Lattice constant c, by material and method

Ni3In2Se2 (R-3m): lab: 14.24 Å (295 K, powder XRD) | calculated: r2SCAN 14.16 Å; PBEsol 14.08 Å
Li2GeTeO6 (R3): lab: 14.342 Å (diffraction) | calculated: PBE 13.24 Å; PBEsol 14.34 Å
BaCN2 (R-3c): lab: 7.013 Å (rhombohedral, powder, hexagonal setting, diffraction) | calculated: HSE06 7.431 Å
Zn3In2S6 (P3m1): lab: 18.9 Å (X-ray diffraction) | calculated: PBEsol 18.1 Å; PBE 18.46 Å; MS2 18.24 Å; r2SCAN+rVV10 18.16 Å; LDA 17.92 Å; HSE06+D3 17.91 Å; BLYP 19 Å; r2SCAN 18.25 Å
YFeCo3B (P6/mmm): lab: 6.859 Å (CeCo4B type, 298 K) | calculated: r2SCAN 6.777 Å; PBE 6.784 Å
SmPdP (P63/mmc): lab: 7.576 Å (Ni2In type) | calculated: PBEsol 7.921 Å
Cs3CoCl5 (I4/mcm): lab: 14.554 Å (tetragonal); 14.45 Å (diffraction) | calculated: HSE06 14.73 Å; r2SCAN 14.53 Å
Zn4InGaO7 (P63/mmc): lab: 32.906 Å (single crystal, single-crystal XRD) | calculated: r2SCAN 32.84 Å; PBE 33.3 Å; PBEsol 32.9 Å
O1-CoO2 (P-3m1): lab: 4.238 Å (X-ray powder diffraction); 4.29 Å (powder, in situ X-ray diffraction) | calculated: rev-vdW-DF2 4.183 Å; PBE+D3(BJ) 4.34 Å; r2SCAN+D3(BJ) 4.276 Å
berlinite (AlPO4) (P3221): lab: 10.94 Å (berlinite (alpha)); 10.948 Å (berlinite, 293 K); 10.97 Å (berlinite, 298 K, X-ray diffraction) | calculated: PBEsol 11.03 Å
Pr4Mn2As5 (P-3m1): lab: 17.403 Å (powder X-ray diffraction); 17.427 Å (single crystal, 295 K, single-crystal X-ray diffraction) | calculated: PBE 17.54 Å
NaYbSe2 (R-3m): lab: 20.746 Å (phase I, rhombohedral, hexagonal axes, powder, synchrotron XRD); 20.772 Å (single crystal, 298 K, single-crystal X-ray diffraction) | calculated: PBEsol 20.68 Å; PBE 20.99 Å